{"compound": "ZrMo2N3", "space_group": "P6322, No. 182", "method": "GGA-PBE", "density of states within about 0.4 eV of the Fermi level [states/eV per atom]": 0.407}
{"compound": "AlPb2TaO6", "space_group": "Amm2", "method": "SevenNet-l3i5 (machine-learned potential)", "formation energy [eV/atom]": -2.20}
{"compound": "TiZrN2", "space_group": "P-6m2, No. 187", "method": "GGA-PBEsol", "density [g/cm³]": 6.583, "mean distance to the nearest neighbour [Å]": 2.175, "lattice constant a [Å]": 3.045, "lattice constant c [Å]": 5.249, "mean distance from the Ti site to its 6 nearest neighbours [Å]": 2.156}
{"compound": "Cd2SSe", "space_group": "R-3m, No. 166", "method": "GGA-PBEsol", "volume [Å³/atom]": 21.0}
{"compound": "GeSi3O8", "space_group": "C2, No. 5", "method": "rigid-ion Morse (force field)", "volume [Å³/atom]": 14.5}
{"compound": "Ge5Si3", "space_group": "P3m1, No. 156", "method": "GW (G0W0 from PBEsol)", "remark": "doubtful: the step to a band edge, which was taken from another method's bands, may not hold here", "calculated band gap [eV]": 0.71}
{"compound": "Cd3Pb3S5Se", "space_group": "P3m1, No. 156", "method": "MACE-MPA-0 (machine-learned potential)", "remark": "without LO-TO splitting", "highest zone-center phonon [cm-1]": 272}
{"compound": "In2SeS", "system": "freestanding sheet", "method": "GGA-PBE", "formation energy [eV/atom]": -0.48}
{"compound": "LiO", "space_group": "P-62m", "method": "GGA-PBE", "volume [Å³/atom]": 8.5, "lab value": "LiO (P63/mmc): volume 8.37 Å³/atom (diffraction)"}
{"compound": "γ-GeTe", "method": "rev-vdW-DF2", "energy relative to the rocksalt structure [meV/atom]": -0.04}
{"compound": "Mg2SiO4", "space_group": "C2/m", "system": "at 7.5 GPa", "method": "GGA-PBE", "enthalpy relative to the Pnma structure [meV/atom]": 237.4}
{"compound": "ZrS2", "space_group": "Pca21, No. 29", "method": "LDA", "hole mass (harmonic mean over directions) [m_e]": 0.406}
{"compound": "WMo2VTe8", "space_group": "Pm, No. 6", "method": "rev-vdW-DF2", "density of states within about 0.4 eV of the Fermi level [states/eV per atom]": 0.412}
{"compound": "PtZnAl4", "space_group": "I422, No. 97", "system": "+0.8% uniaxial strain along [001]", "method": "LDA", "lattice constant a [Å]": 6.112, "lattice constant c [Å]": 5.007, "density [g/cm³]": 6.542, "mean distance to the nearest neighbour [Å]": 2.590, "shortest distance from Zn to its first shell of neighbours [Å]": 2.503, "longest distance from Zn to its first shell of neighbours [Å]": 2.633}
{"compound": "orthorhombic NiGe", "space_group": "Pnma, No. 62", "method": "WC", "calculated band gap [eV]": 0.00}
{"compound": "MgZnO2", "space_group": "P3m1", "system": "P3m1 order with 12% unlike pairs", "method": "GGA-PBE", "density [g/cm³]": 4.112, "mean distance to the nearest neighbour [Å]": 1.996, "lattice constant a [Å]": 3.297, "lattice constant c [Å]": 20.88}
{"compound": "GaAl3S6", "space_group": "R3, No. 146", "system": "-0.8% biaxial strain in the (0001) plane", "method": "GGA-PBE", "remark": "without LO-TO splitting", "highest zone-center phonon [cm-1]": 393}
{"compound": "wurtzite InAs", "space_group": "P63mc", "method": "GGA-PBEsol", "shear modulus (Hill average) [GPa]": 25.96, "Young's modulus (Hill average) [GPa]": 67.55, "elastic constant C11 [GPa]": 94.12, "elastic constant C12 [GPa]": 42.75, "elastic constant C13 [GPa]": 31.51, "elastic constant C33 [GPa]": 110.2, "lab value": "InAs (F-43m): shear modulus 29.5 GPa (isotropic average of measured elastic constants), Young's modulus 74 GPa"}
{"compound": "PdNiGeSi", "space_group": "Pm, No. 6", "method": "SevenNet-0 (machine-learned potential)", "volume [Å³/atom]": 14.3}
{"compound": "NbWO4", "space_group": "I-4m2, No. 119", "method": "GGA-PBE", "volume [Å³/atom]": 11.5}
{"compound": "Ba2ZrSnO6", "space_group": "P4/mmm, No. 123", "method": "HSE06@PBE", "calculated band gap [eV]": 3.94, "lab value": "BaZr0.5Sn0.5O3 (alloy, Pm-3m): band gap 4.2 eV (UV-vis diffuse reflectance at room temperature)"}
{"compound": "Ga2AlPAs2", "space_group": "Pm, No. 6", "method": "r2SCAN+rVV10", "volume [Å³/atom]": 21.8}
{"compound": "Ga4PAs3", "space_group": "P3m1, No. 156", "system": "at 6 GPa", "method": "PET-OMat-S (machine-learned potential)", "volume [Å³/atom]": 21.3}
{"compound": "Ag3IBr2", "space_group": "P-3m1, No. 164", "method": "r²SCAN", "remark": "without LO-TO splitting", "highest zone-center phonon [cm-1]": 125}